CdHg₂ZnS₄ [Cm], -1% uniaxial deformation along [100] by DFT-r2SCAN → lowest optical phonon at the zone centre (negative if imaginary) 19.49 cm⁻¹
LiHgBr3 [C2/m], -1% biaxial strain in the (001) plane by rVV10 → lowest optical phonon at the zone centre (negative if imaginary) 13.94 cm⁻¹
AuAl [P6₃/mmc] by DFT-r2SCAN → theoretical band gap 0.00 eV; vs observed: AuAl (phase not stated): band gap 0 eV (metallic, no gap)
YCuOSe [P4/nmm] by PET-OMat-S (machine-learned potential) → lowest optical phonon at the zone centre (negative if imaginary) 54.16 cm⁻¹
α-AuTi₃ [Pm-3m] by HISS → volume 16.6 Å³/atom; vs observed: volume 17.83 Å³/atom (diffraction)
Zn₃BiI₃ [Pm] by DFT-PBEsol → volume 34.6 Å³/atom
Nb₁₀SnPb [C2/m], -2.25% uniaxial deformation along [100] by DFT-r2SCAN → lowest optical phonon at the zone centre (negative if imaginary) 61.07 cm⁻¹
BaPbWO₆ [P312] by DFT-r2SCAN → lowest optical phonon at the zone centre (negative if imaginary) 28.64 cm⁻¹, mean electronic relative permittivity 4.522, long-wavelength refractive index (mean over directions) 2.127
LuCoSi [P4/nmm] by DFT-HSE06 → density of states within about 0.4 eV of the Fermi level 0.295 states/eV per atom
LiHfRhPb [F-43m] by DFT (LDA) → formation energy -0.55 eV/atom
Mg₃SnSe₄ [P4/mmm] by r2SCAN+SOC → theoretical band gap 0.00 eV
RbLaSnBr6 [P312] by DFT-PBEsol → bulk modulus 10 GPa